Simulation summary

MS-B86bl gives Co2C (dicobalt carbide) [#58] (-0.75% biaxial strain in the (001) plane) an average volume per atom of 8.8 Å3/atom. When unstrained Co2C (Pnnm) is measured, the volume is 9.38 Å³/atom (diffraction).
PET-OMat-S (machine-learned potential) gives rock salt tantalum carbide [#225] (-1% biaxial strain in the (110) plane) an average volume per atom of 11.1 Å3/atom. As measured, unstrained TaC (Fm-3m) has a volume of 11.04 Å³/atom (diffraction).
AM05 predicts that ordered Zr0.5Ti0.5PdCuIn [#115] has an average volume per atom of 16.1 Å3/atom.
GGA-PBEsol predicts that Be3HgSe3Te [#156] has an average volume per atom of 20.8 Å3/atom.
HISS gives BiSnAu3Sb [#63] (remark: doubtful: this method may have relaxed the cell to another structure than the given one) an average volume per atom of 24.1 Å3/atom.
GGA-PBEsol predicts that WC-type zirconium monotelluride (+1.5% uniaxial strain along [11-20]) has an average volume per atom of 23.4 Å3/atom. Experiment gives unstrained ZrTe (P-6m2) a volume of 23.68 Å³/atom (diffraction).
GGA-PBEsol gives ordered Ca2AsBr0.5I0.5 [#166] an average volume per atom of 28.6 Å3/atom.
GGA-PBEsol gives Ga2Ni2ScCa [#164] an average volume per atom of 17.4 Å3/atom.
GGA-PBEsol gives AgCuSiSe3 [#4] an average volume per atom of 22.0 Å3/atom.
HSE03+SOC gives CsSnFBr2 [P21/m] (at 1.5 GPa) an average volume per atom of 30.0 Å3/atom.
vdW-DF-cx predicts that AlIr2ZrY [#119] (-2.4% uniaxial strain along [001]) has an average volume per atom of 19.5 Å3/atom.
r²SCAN predicts that InScYN3 [#156] (-1% biaxial strain in the (0001) plane) has an average volume per atom of 12.7 Å3/atom.
r²SCAN predicts that ordered Mo0.5W0.5C [#194] has an average volume per atom of 10.4 Å3/atom.
DFT-LDA predicts that MoSi [P213] has an average volume per atom of 14.0 Å3/atom.
PET-MAD-S 1.6 (machine-learned potential) gives AlIn5P4As2 [#156] (+0.8% biaxial strain in the (0001) plane) an average volume per atom of 26.0 Å3/atom.
optPBE-vdW predicts that Cs6OS2 [#164] has an average volume per atom of 37.5 Å3/atom.